Simulation summary

DFT (r2SCAN) predicts that the (100) surface of Sc2Ni2Sn (space group P4/mbm) (10.5 Å film) has a work function of 3.17 eV. DFT-PBEsol gives the (100) surface of ScInN2 (space group C2/m) (14.5 Å film) a work function of 3.99 eV. DFT (LDA) gives the (100) surface of TiSi (space group Cmmm) (5.4 Å film) a work function of 4.15 eV. DFT-PBE predicts that the (11-20) surface of δ-WN (8.6 Å slab) has a work function of 4.48 eV. When WN (phase not stated) is measured, the work function is 5 eV (capacitor top electrode material). DFT-PBEsol gives the (11-20) surface of rhombohedral CrTiCN (space group R3m) (8.9 Å slab) (remark: not the ground state) a work function of 3.86 eV. PW91 predicts that the (010) surface of orthorhombic WGeSi (space group Cmcm) (16.1 Å slab) has a work function of 4.29 eV. AM05 predicts that a (100) surface slab of Al4Ti (parent-cubic {210} orientation, thickness of about 11 Å, with replacement of the outermost aluminum by gallium) has a work function of 4.24 eV. revPBE gives the (110) surface of B2 NiAl (space group Pm-3m) (12.3 Å film) a work function of 4.67 eV. In the lab, the (110) surface of NiAl (Pm-3m) shows a work function of 4.8 eV (single crystal, (110) face). RPBE+D3 predicts that a (110) surface slab of GeSe2 (thickness ~7 Å, S replacing the outermost Se atoms) has a work function of 4.74 eV. optB88-vdW gives the (110) surface of tetragonal MoTiN (space group I41md) (4.4 Å slab) a work function of 3.88 eV. DFT-PBE gives the (110) surface of tetragonal NbO2 (space group I41/a) (3.4 Å slab) a work function of 5.21 eV. DFT-PBEsol gives a (110) film of Rh (about 8 Å thick) a work function of 4.59 eV.